{"compound": "PbZr3", "space_group": "Cmcm, orthorhombic", "method": "DFT (PBEsol)", "volume [Å³/atom]": 22}
{"compound": "Sc2YB2N3", "space_group": "Cmmm, orthorhombic", "method": "DFT (PBEsol)", "volume [Å³/atom]": 11}
{"compound": "HgCs2O2", "space_group": "I4/mmm, tetragonal", "method": "DFT (r2SCAN)", "volume [Å³/atom]": 28, "experiment": "volume = 27.46 Å³/atom (diffraction)"}
{"compound": "VB3", "space_group": "P6/mmm, hexagonal", "method": "DFT (r2SCAN)", "volume [Å³/atom]": 8}
{"compound": "rock-salt burnt lime", "space_group": "Fm-3m, cubic", "method": "hybrid DFT (HSE06)", "volume [Å³/atom]": 14, "experiment": "volume = 13.94 Å³/atom (298 K, diffraction)"}
{"compound": "La3H8", "space_group": "Immm", "method": "r2SCAN+rVV10", "volume [Å³/atom]": 12}
{"compound": "PbBaNa2", "space_group": "F-43m, cubic", "method": "BEEF-vdW", "volume [Å³/atom]": 36}
{"compound": "HfTiH3", "space_group": "R3m", "method": "DFT (PBEsol)", "volume [Å³/atom]": 9}